{"formula": "AsAl3N3Sb", "sg": "Cm", "xc": "DFT (PBEsol)", "mean density of states in a window of roughly ±0.2 eV centred on E_F [states/eV per atom]": 0.053}
{"formula": "C4H7I2NTe2", "sg": "Cc", "xc": "WC", "m_h* (harmonic average over directions) [mₑ]": 3.228}
{"formula": "Ti2NbCo8Al", "sg": "Fmmm", "xc": "DFT (PBEsol)", "mean density of states in a window of roughly ±0.4 eV centred on E_F [states/eV per atom]": 1.051}
{"formula": "bct Sn", "sg": "I4/mmm", "lab value": "a = 3.182, c = 5.831 Å (diffraction)", "xc": "r2SCAN meta-GGA", "remark": "doubtful: two programs disagree under PBEsol", "c [Å]": 4.358}
{"formula": "Zr2AlO5", "sg": "Cmcm", "xc": "DFT-LDA", "mean density of states in a window of roughly ±0.4 eV centred on E_F [states/eV per atom]": 0.257}
{"formula": "YZrN2", "sg": "P4/mmm", "xc": "r2SCAN meta-GGA", "Θ_D (elastic) [K]": 675.4}
{"formula": "SbPTe2S4", "sg": "P1", "case": "on the lattice of AsPTe2S4", "xc": "r2SCAN meta-GGA", "m_h* (harmonic average over directions) [mₑ]": 0.620}
{"formula": "Cl", "sg": "I4/mmm", "lab value": "Cl (Cmce): volume 27.53 Å³/atom (22 K, diffraction)", "xc": "r2SCAN+rVV10", "cell volume per atom [Å³/atom]": 22.1}
{"formula": "C2H8CdN2O4Te2", "sg": "P21/c", "case": "at 8 GPa", "xc": "r2SCAN+rVV10", "density ρ [g cm⁻³]": 4.055, "mean distance to the closest neighbouring atom [Å]": 1.192, "avg. NN distance at the Cd site (6 neighbors) [Å]": 2.308}
{"formula": "UPd5Al2", "sg": "I4/mmm", "case": "+2.25% biaxial strain in the (110) plane", "xc": "r2SCAN meta-GGA", "mean density of states in a window of roughly ±0.2 eV centred on E_F [states/eV per atom]": 0.637, "spin polarization P close to the Fermi level [%]": 66.64, "highest spin moment of any atom [Bohr magnetons]": 2.353}
{"formula": "ordered InP0.5As0.5", "sg": "Pm", "case": "under biaxial strain of +1.5% in the (100) plane, other dimensions fixed", "xc": "PET-OMAD-S (machine-learned potential)", "energy difference ΔE with respect to the unstrained lattice [meV/atom]": 5.056, "average in-plane stress (tensile positive) [GPa]": 1.949}
{"formula": "Mg3Se2Te", "sg": "P3m1", "xc": "DFT-LDA", "m_e* [mₑ]": 0.19}
{"formula": "TaNi2Al5", "sg": "I4/mmm", "xc": "AM05", "mean density of states in a window of roughly ±0.2 eV centred on E_F [states/eV per atom]": 0.288}
{"formula": "Ba2Au4Zn3Ga", "sg": "P-4m2", "case": "(001) in-plane biaxial strain of +4.5%", "xc": "HSE06 hybrid DFT", "calculated energy gap [eV]": 0.00}
{"formula": "Ag2Al2SeS3", "sg": "C2", "xc": "AK13", "m_h* (harmonic average over directions) [mₑ]": 1.310}
{"formula": "MnFe4Co4Ni", "sg": "P4mm", "xc": "PBEsol+DMFT", "largest long-lived d-shell local moment in the paramagnetic state [Bohr magnetons]": 1.757, "largest unscreened (instantaneous) d-shell local moment [Bohr magnetons]": 2.395}
{"formula": "NaZn2AlSe4", "sg": "I-42m", "xc": "PET-OMat-S (machine-learned potential)", "K_0 [GPa]": 46}
{"formula": "MgCdZnSe3", "sg": "P6_3mc", "xc": "HSE12", "calculated lowest direct band-gap energy E_dir [eV]": 2.429, "m_h* (harmonic average over directions) [mₑ]": 0.539}
{"formula": "Ti3SbTe6", "sg": "R-3", "xc": "r2SCAN meta-GGA", "mean density of states in a window of roughly ±0.2 eV centred on E_F [states/eV per atom]": 0.778}
{"formula": "ScFe4Ga", "sg": "F-43m", "case": "noncollinear tetrahedral spin configuration", "xc": "HSE06 hybrid DFT", "remark": "doubtful", "total energy with respect to the ferromagnetically initialised state [meV per Fe atom]": 422.4}
{"formula": "IrCo3", "sg": "Pm-3m", "xc": "r2SCAN meta-GGA", "magnetization M [Bohr magnetons per atom]": 1.73}
{"formula": "WInOI4", "sg": "C2/m", "xc": "r2SCAN+rVV10", "mean radius of the first coordination shell around the iodine site [Å]": 2.732}
{"formula": "Ni5Si2", "sg": "C2/c", "xc": "optPBE-vdW", "cell volume per atom [Å³/atom]": 11.3}
{"formula": "Ta3CoPd2Ge3", "sg": "Amm2", "xc": "DFT (PBEsol)", "cell volume per atom [Å³/atom]": 14.9}
{"formula": "Ti2MoAl", "sg": "P4/mmm", "xc": "DFT (PBEsol)", "Θ_D (elastic) [K]": 437.6}
{"formula": "15R-SiC", "sg": "R3m", "case": "-1.6% uniaxial strain along [1-100]", "xc": "r2SCAN meta-GGA", "average transverse strain [%]": 0.226}
{"formula": "tetragonal U3Si", "case": "(100) in-plane biaxial strain of +2.4%", "lab value": "unstrained U3Si (I4/mcm): volume 19.77 Å³/atom (diffraction)", "xc": "HSE06 hybrid DFT", "cell volume per atom [Å³/atom]": 19.2}
{"formula": "RbIr3O6", "sg": "C2/m", "xc": "DFT (PBEsol)", "avg. NN distance at the Ir site (6 neighbors) [Å]": 2.030}
{"formula": "InAl3PBi3", "sg": "Pmm2", "case": "lattice fixed to that of InGa3PBi3", "xc": "HSE06 hybrid DFT", "mean density of states in a window of roughly ±0.2 eV centred on E_F [states/eV per atom]": 0.013}
{"formula": "LuAuOS", "sg": "Cmme", "xc": "SevenNet-0 (machine-learned potential)", "K_0 [GPa]": 93}
{"formula": "C6H14N4O6", "sg": "P21/c", "case": "+1.5% biaxial strain in the (100) plane", "xc": "r2SCAN+D3(BJ)", "remark": "doubtful", "m_e* [mₑ]": 7.51}
{"formula": "RbKH2S2O6", "sg": "P1", "case": "uniaxially strained by -3% along [001]", "xc": "r2SCAN meta-GGA", "m_e* [mₑ]": 1.41}